Formula & Space group & Case & observed & Functional & Remark & Result \\
\hline
WO3 & Cmcm & +0.8% biaxial strain in the (010) plane & - & PET-OMAD-S (machine-learned potential) & - & strain energy per atom 1.791 meV per atom; avg. in-plane stress (+ = tension) 2.550 GPa \\
CoNiGeSi & P4mm, #99 & -1.5% isotropic strain within the (100) plane & - & DFT-LDA & - & near-Fermi-level density of states (DOS, window half-width ≈ 0.2 eV) 0.496 states/eV per atom; average electron speed at the Fermi level 3.367 10⁵ m/s; strain energy per atom 2.676 meV per atom; avg. in-plane stress (+ = tension) -2.422 GPa \\
YN & P$\bar{6}$m2, #187 & - & YN (Fm-3m): smallest direct gap = 1.45 eV (powder, optical absorption edge) & r2SCAN+rVV10 & - & theoretical E$_g$ (direct) 0.204 eV \\
sigma-Ta$_2$Al & P4$_2$/mnm, #136 & at p = 2.5 GPa & - & r²SCAN & - & change in cell volume -1.302 % \\
MnFe2Al & I4/mmm & - & - & GGA-PBEsol & - & unit cell dimension a 3.960 Å; c-axis length 5.587 Å; volumetric mass density 7.340 g/cm³; ⟨d$_{NN}$⟩ 2.423 Å; shortest Al nearest-neighbour distance 2.423 Å; maximum first-shell Al–neighbour separation r$_{max}$ 2.423 Å \\
NbWMo2S8 & Pmm2 & +1.6% uniaxial strain along [100] & - & GFN1-xTB (tight binding) & - & atomic volume 17.3 A^3/atom \\
HfTaNbSe$_6$ & P3m1, #156 & - & - & DFT-LDA & - & near-Fermi-level density of states (DOS, window half-width ≈ 0.2 eV) 0.497 states/eV per atom \\
Sc2NiFeO6 & R3 & - & - & rev-vdW-DF2+U & - & near-Fermi-level density of states (DOS, window half-width ≈ 0.2 eV) 0.495 states/eV per atom; spin polarization near the Fermi level 80.89 %; largest local magnetic moment (spin contribution) 3.956 Bohr magnetons \\
C$_3$Si & P$\bar{4}$m2, #115 & - & - & GGA-PBEsol & - & unit cell dimension a 2.782 Å; c-axis length 4.097 Å; volumetric mass density 3.357 g/cm³; ⟨d$_{NN}$⟩ 1.685 Å; shortest Si nearest-neighbour distance 1.828 Å; maximum first-shell Si–neighbour separation r$_{max}$ 1.828 Å \\
LiMn$_4$O$_8$ & R$\bar{3}$m, #166 & - & - & GGA-PBE & doubtful & near-Fermi-level density of states (DOS, window half-width ≈ 0.4 eV) 0.289 states/eV per atom; spin polarization near the Fermi level -98.69 % \\
CuAu-ordered InGaSb$_2$ & - & +1% isotropic strain within the (001) plane & - & PET-OMAD-S+D3(BJ) (machine-learned potential) & - & strain energy per atom 1.205 meV per atom; avg. in-plane stress (+ = tension) 0.613 GPa \\
TiCo & P4/nmm, #129 & - & TiCo (Pm-3m): band gap = 0 eV (a metal, no gap) & vdW-DF2 & - & theoretical electronic band gap 0.00 eV \\